{"formula": "cubic Zn4SeO3", "sg": "P-43m", "xc": "PET-MAD-S 1.6 (machine-learned potential)", "average volume per atom [A^3/atom]": 14}
{"formula": "orthorhombic PdSi", "experimental value": "volume 14.51 Å³/atom (diffraction)", "xc": "GGA-PBEsol", "average volume per atom [A^3/atom]": 15}